| formula | space group | system | theory | remark | result | experiment |
|---|---|---|---|---|---|---|
| otavite (CdCO3) | R-3c, no. 167 | - | PBE | - | volume 12.1 Å³/atom | volume = 11.39 Å³/atom (diffraction) |
| AlGa2P2As | P3m1, no. 156 | - | GFN1-xTB (tight binding) | - | lowest optical phonon at the zone centre (negative if imaginary) 54.46 cm⁻¹ | - |
| WTaS2Se2 | P3m1, no. 156 | - | r2SCAN+D3(BJ) | - | lattice constant a 3.307 Å; lattice constant c 25.31 Å; density 8.130 g/cm³; mean distance to the nearest neighbour 2.489 Å; shortest distance from Se to its first shell of neighbours 2.539 Å; longest distance from Se to its first shell of neighbours 2.576 Å | - |
| rock-salt ScAs | - | - | LDA | without LO-TO splitting | top optical phonon 258 cm-1 | - |
| Ge5SiN8 | R-3m | - | HSE06@PBE | - | theoretical smallest direct gap 3.255 eV | - |
| KScZr2O6 | P4/mmm | - | r2SCAN | - | lowest optical phonon at the zone centre (negative if imaginary) -280.3 cm⁻¹ | - |
| Ti4C3N | R-3m | - | PBEsol | - | density of states within about 0.2 eV of the Fermi level 0.209 states/eV per atom | - |
| SnS2 | - | sheet | r2SCAN | - | lattice constant a 3.669 Å; mean distance to the nearest neighbour 2.574 Å; height between the outermost atoms 2.923 Å | - |
| Be4TeO7 | F-43m, no. 216 | under biaxial strain of -0.5% in the (111) plane | HSE06@PBE | - | theoretical band gap 3.35 eV | - |
| Mg4AsI5 | I4/mmm, no. 139 | - | PBE+D3(BJ) | - | mean electron mass 0.34 m_e | - |
| In4Te2SeS | P3m1, no. 156 | P3m1 chemical order, 12% hetero-pairs | PBE+D3(BJ) | - | volume 31.2 Å³/atom | - |
| Al2Ru | P4/mmm, no. 123 | - | PBEsol | - | density 5.185 g/cm³; mean distance to the nearest neighbour 2.527 Å; lattice constant a 4.181 Å; lattice constant c 2.840 Å; mean distance from the Ru site to its 10 nearest neighbours 2.590 Å | Al2Ru (Fddd): density = 6.206 g/cm³ (X-ray) |
| ZnK6Te4 | P63mc, no. 186 | under biaxial strain of +2% in the (0001) plane | PBE | - | hole mass (harmonic mean over directions) 0.720 m_e; energy relative to the unstrained cell 2.652 meV/atom; mean in-plane stress, positive in tension 0.535 GPa | - |
| SnSi4C5 | Imm2, no. 44 | ε_biax = -4.5% in the (001) plane, all other strains zero | PBE | - | mean in-plane stress, positive in tension -24.97 GPa | - |
| Y3GaO6 | Cmc21 | +1% uniaxial strain along [001], other dimensions held | PBEsol | - | mean distance to the nearest neighbour 2.036 Å; shortest distance from Ga to its first shell of neighbours 1.846 Å; longest distance from Ga to its first shell of neighbours 1.879 Å | - |
| In2GaAs3 | Cmcm, no. 63 | pressurized to 1 GPa | PBEsol | - | lattice constant a 4.312 Å; lattice constant b 24.57 Å; lattice constant c 5.647 Å; density 5.821 g/cm³; mean distance to the nearest neighbour 2.568 Å; shortest distance from In to its first shell of neighbours 2.664 Å | - |
| Zr2SrBaO6 | Pmm2, no. 25 | - | PBE0@PBE | - | theoretical band gap 5.85 eV | - |
| MoW3Se8 | Imm2, no. 44 | under biaxial strain of -1.5% in the (010) plane | PET-MAD-S 1.6+D3(BJ) (machine-learned potential) | - | volume 20.3 Å³/atom | - |
| ReZrSi | P-62m, no. 189 | pressurized to 3 GPa | PBEsol | - | volume 15.6 Å³/atom | - |
| In2AlAs3 | C2221 | - | PBEsol | - | theoretical band gap 0.37 eV | - |
| Fe4Ag3NaF12 | Pm, no. 6 | - | PBE+U | - | net moment 0.00 μB/atom | - |
| Ag2SeP | R-3m, no. 166 | - | PBEsol | - | density of states within about 0.2 eV of the Fermi level 0.499 states/eV per atom; mean Fermi velocity 7.260 10⁵ m/s | - |
| Ga2NaKO4 | C2/m, no. 12 | - | PBEsol | - | theoretical band gap 3.00 eV | - |
| W2Mo2Se3Te5 | P3m1 | - | GLLB-SC | - | mean electron mass 0.44 m_e | - |